| compound | symmetry | system | method | remark | highest zone-center phonon frequency [cm⁻¹] | measured |
|---|---|---|---|---|---|---|
| CH3Cl | Cmc21, #36 | under 1.5 GPa pressure | optB88-vdW | without LO-TO splitting | 3072 | - |
| Heusler TiCo2Al | - | +3.6% biaxial strain parallel to (001) | r2SCAN meta-GGA | without LO-TO splitting | 365 | - |
| Al2CO | I-42d | -1% uniaxial strain along [100] | r2SCAN meta-GGA | without LO-TO splitting | 833 | - |
| Sc3Pd2Zn | P4/mmm, #123 | - | PET-OMat-S (machine-learned potential) | without LO-TO splitting | 243 | - |
| CdBi2HfO6 | R3, #146 | - | DFT (PBEsol) | without LO-TO splitting | 639 | - |
| NaAlSe2 | C2/c, #15 | - | DFT (PBEsol) | without LO-TO splitting | 410 | - |
| CaSrSTe | R3m, #160 | - | r2SCAN meta-GGA | without LO-TO splitting | 218 | - |
| Mg2Cd3S3Te2 | R3m | +1.6% uniaxial strain along [11-20] | DFT (PBEsol) | without LO-TO splitting | 361 | - |
| Mg2CdSc6Hg3 | Cmmm | on the lattice of Mg2CdSc6Zn3 | PET-OMat-S (machine-learned potential) | without LO-TO splitting | 288 | - |
| Ti2Al | P-62m, #189 | - | PET-MAD-S 1.6 (machine-learned potential) | without LO-TO splitting | 383 | - |
| BeGeN2 | I-42d, #122 | - | DFT-LDA | without LO-TO splitting | 781 | - |
| B19 MoPt | - | +1% axial strain in the [001] direction | r2SCAN meta-GGA | without LO-TO splitting | 217 | - |
| Al4AsSb3 | R3m, #160 | at the lattice parameters of Ga4AsSb3 | MACE-MPA-0 (machine-learned potential) | without LO-TO splitting | 318 | - |
| In3Al2N3As2 | R3m, #160 | under 1.5 GPa pressure | DFT (PBEsol) | without LO-TO splitting | 662 | - |
| CsRbLi2Te2 | P4mm | - | r2SCAN+D3(BJ)-ATM | without LO-TO splitting | 319 | - |
| Fr4ZnAs2 | R-3m | on the lattice of Fr4ZnP2 | r2SCAN meta-GGA | without LO-TO splitting | 334 | - |
| Ta2GaC MAX phase | - | -1.2% biaxial strain parallel to (0001) | DFT (PBEsol) | without LO-TO splitting | 696 | - |
| Be2HgZnSe4 | Cm | +3.6% shear strain between [100] and [010] | r2SCAN meta-GGA | without LO-TO splitting | 511 | - |
| GaSb2O4Br | P4/mmm, #123 | - | MACE-MPA-0 (machine-learned potential) | without LO-TO splitting | 582 | - |
| WC-type MoN | P-6m2 | +1.2% shear strain between [11-20] and [0001] | HSE06 hybrid DFT | without LO-TO splitting | 535 | - |
| NbCu | P4/mmm, #123 | - | PET-MAD-S 1.6 (machine-learned potential) | without LO-TO splitting | 234 | - |
| PNO2F6 | C2/m, #12 | - | r2SCAN+D3(BJ) | without LO-TO splitting | 2443 | - |
| CuAgHgSnSe2Te2 | C2, #5 | +1.6% biaxial strain in (010), no Poisson relaxation | DFT (PBEsol) | without LO-TO splitting | 191 | - |
| BaRhAs2 | R-3m | - | SevenNet-0 (machine-learned potential) | doubtful: it relaxed to a cell whose proportions differ from the given one's by over 8%; without LO-TO splitting | 154 | - |
| SnGe5C2 | Cmm2, #35 | under 4 GPa pressure | r2SCAN meta-GGA | without LO-TO splitting | 571 | - |
| Y6AlGaN2 | Fm-3m, #225 | - | DFT (PBEsol) | without LO-TO splitting | 445 | - |
| In5P4Sb | Imm2, #44 | -2.4% biaxial strain parallel to (100) | DFT (PBEsol) | without LO-TO splitting | 342 | - |
| tungsten diphosphide | C2/m, #12 | -1.5% biaxial strain parallel to (100) | DFT (PBEsol) | without LO-TO splitting | 490 | unstrained WP2 (C2/m): highest zone-centre phonon = 508 cm⁻¹ (single crystal, Raman scattering) |
| La2YGe | P4/mmm | - | DFT (PBEsol) | without LO-TO splitting | 170 | - |
| Cd3In2O6 | R3m, #160 | - | DFT (PBEsol) | without LO-TO splitting | 574 | - |
| zinc blende SiGe | F-43m, #216 | +2.25% axial strain in the [110] direction | r2SCAN meta-GGA | without LO-TO splitting | 415 | Si0.5Ge0.5 (diamond-type random alloy, Fd-3m): highest zone-centre phonon = 490 cm⁻¹ (film, 300 K, Raman scattering) |
| black orthorhombic cesium lead triiodide | - | -2.4% strain along [100], no Poisson relaxation | HSE06 hybrid DFT | without LO-TO splitting | 116 | - |